Within r2SCAN, chalcopyrite ZnSiAs₂ (I4̄2d) is found to have a calculated band gap of 1.4 eV. Experimentally, it has a band gap of 1.7 eV. PdCo2NiSi8 (C2/m) was studied in PBEsol, where its formation energy equals -0.5 eV/atom. Te₆O₁₁Br₂ (Cmcm) was studied in PBE, where its hole mass (harmonic mean over directions) equals 1.219 m_e. Within r2SCAN+rVV10, a 2D form of Mn₂AsPO₆ (remark: not the ground state) is found to have an ionization potential of 4.9 eV. Ga₃AsP₂O₁₂ (C2) (under biaxial strain of -0.8% in the (100) plane) was studied in HSE06@PBE, where its calculated band gap equals 5.9 eV. Ti₂MnSn (Fm3̄m) was studied in WC (remark: doubtful), where its density of states within about 0.2 eV of the Fermi level equals 1.342 states/eV per atom and its mean Fermi velocity equals 1.611 10⁵ m/s. A sheet of MoSSe was studied in r2SCAN (remark: doubtful), where its ionization potential equals 5.5 eV. CoPt (Pm-3m) was studied in revPBE, where its formation energy equals 0.1 eV/atom. Experiment gives CoPt (P4/mmm) a formation enthalpy of -25 kJ/mol (thermochemical compilation). Within PBEsol, Ni₃PtSi₄ (Pm) (+1.2% axial strain in the [001] direction) is found to have a volume of 13 Å³/atom. Au (I4/mmm) was studied in r2SCAN, where its density of states within about 0.2 eV of the Fermi level equals 0.262 states/eV per atom and its mean Fermi velocity equals 14.76 10⁵ m/s. Ga8N5P3 (P3m1) (+3% biaxial strain in the (0001) plane, other dimensions held) was studied in PBE, where its mean distance to the nearest neighbour equals 2.087 Å, its shortest distance from P to its first shell of neighbours equals 2.280 Å and its longest distance from P to its first shell of neighbours equals 2.426 Å. Nb₄AlC₃ (P6₃/mmc) (under biaxial strain of -0.75% in the (112̄0) plane) was studied in r2SCAN, where its volume equals 13 Å³/atom.